Simulation summary

SiGeS₂Se₂ (P1)
functional: PBE0
volume: 25.6 Å³/atom

Be3MgS3Se (P3m1)
functional: r2SCAN
volume: 17.1 Å³/atom

TaGa₂ (P4/mmm)
functional: TPSS
volume: 20.4 Å³/atom

In₄Al₂AsPSb₄ (C2), at 1 GPa
functional: LDA
volume: 28.9 Å³/atom

t-hafnium oxide, -1.2% biaxial strain in the (100) plane
functional: HISS
volume: 10.8 Å³/atom
lab value: unstrained HfO2 (P21/c): volume = 11.53 Å³/atom (diffraction)

Cd₃Zn₂STe₄ (Imm2)
functional: Stillinger-Weber (force field)
volume: 29.8 Å³/atom

AlGaAsSb (Cc)
functional: r2SCAN
volume: 25.8 Å³/atom

LiCa₂NSe (P4/mmm)
functional: r2SCAN
volume: 18.4 Å³/atom